Computed values

With optB86b-vdW, we obtain for Sc6TaTe7I7 (space group R32) a volume of 33.5 Å³ per atom.
With LDA, we obtain for Hf6Ta3Sn4C6 (space group P-3m1, no. 164) a volume of 15.0 Å³ per atom.
Calculations on Ce2O2S (space group P-3m1) with r2SCAN+rVV10 yield a volume of 18.8 Å³ per atom.
With r2SCAN, we obtain for o'-P2O5 a volume of 11.7 Å³ per atom. When P2O5 (Pnma) is measured, the volume is 11.50 Å³/atom (233 K, diffraction).
Calculations on ordered Sn0.125Ge0.875 (space group P-43m, no. 215) with HSE06 yield a volume of 24.4 Å³ per atom.
Calculations on NiTeO3 (space group Pbca) with r2SCAN+U yield a volume of 14.1 Å³ per atom.
With r2SCAN, we obtain for La9O9(O3)(O2)4 (space group Cm) a volume of 15.7 Å³ per atom.
Calculations on Ba3Sc2O5Cl2 (space group I4/mmm, no. 139) with r2SCAN yield a volume of 18.2 Å³ per atom.
With r2SCAN, we obtain for YCoGe (space group P4/nmm, no. 129) a volume of 18.6 Å³ per atom.
With PBEsol, we obtain for Zr2Ta3Hg2C4 (space group P-3m1) a volume of 14.0 Å³ per atom.
With r2SCAN, we obtain for HfZnGa5 (space group P4/mmm, no. 123) a volume of 17.4 Å³ per atom.
With r2SCAN, we obtain for Mo2P3 (space group P-6m2) a volume of 15.6 Å³ per atom.
With r2SCAN, we obtain for Ti9C7Bi2 (space group P-3m1) a volume of 12.6 Å³ per atom.
Calculations on Pt3AuSb8 (space group R-3, no. 148) with r2SCAN yield a volume of 23.6 Å³ per atom.
With r2SCAN, we obtain for Ba3Ga3Sn2SbO14 (space group P321, no. 150) a volume of 15.4 Å³ per atom.
With r2SCAN0, we obtain for PbPd7BrF15 (space group R3, no. 146) a volume of 13.8 Å³ per atom.
With r2SCAN, we obtain for Rb4Ir4Pt4Ge3SiAs4 (space group P4mm) a volume of 23.2 Å³ per atom.
With r2SCAN, we obtain for ordered Ge0.125Si0.875 (space group R3m, no. 160) a volume of 20.4 Å³ per atom.
Calculations on M'-YTaO4 with r2SCAN yield a volume of 12.3 Å³ per atom. Experimentally, it has a volume of 12.22 Å³/atom (diffraction).
With r2SCAN, we obtain for GdIn12Al3F24 (space group Fmmm, no. 69) a volume of 19.2 Å³ per atom.
Calculations on BaSn12Te13 (space group R-3, no. 148) with r2SCAN+rVV10 yield a volume of 32.6 Å³ per atom.
With r2SCAN+rVV10, we obtain for Ta11Pd20Hg8 (space group Imm2, no. 44) a volume of 17.1 Å³ per atom.
With r2SCAN+rVV10, we obtain for Li4Sr2SbTe2Br (space group P3m1, no. 156) a volume of 28.5 Å³ per atom.
Calculations on La2Pt (space group Pnnm, no. 58) with r2SCAN yield a volume of 34.3 Å³ per atom.
Calculations on Co3Mn4O14 (space group P4_2/mnm, no. 136) with r2SCAN+U+rVV10 yield a volume of 8.9 Å³ per atom.
With r2SCAN, we obtain for Mn4AlB4 (space group Immm, no. 71) a volume of 9.1 Å³ per atom.
Calculations on Ni5InS2 (space group I4/mmm, no. 139) with r2SCAN yield a volume of 14.9 Å³ per atom.
With r2SCAN, we obtain for BaMg9Pt2 (space group I4_1/amd, no. 141) a volume of 22.2 Å³ per atom.
Calculations on aluminate sodalite Sr4Al6O12S with r2SCAN+rVV10 yield a volume of 17.2 Å³ per atom.
Calculations on VO(AsO4) (space group P4/n) with r2SCAN yield a volume of 12.3 Å³ per atom. In experiments on VO(AsO4) (P21/c), the volume is 11.92 Å³/atom (298 K, diffraction).
With r2SCAN, we obtain for RuSb2 (space group Pa-3, no. 205) a volume of 22.3 Å³ per atom. Experimentally, RuSb2 (Pnnm) has a volume of 21.05 Å³/atom (diffraction).
With r2SCAN, we obtain for wollastonite (CaSiO3) (space group P-1, no. 2) a volume of 13.2 Å³ per atom. As measured, it has a volume of 13.36 Å³/atom (diffraction).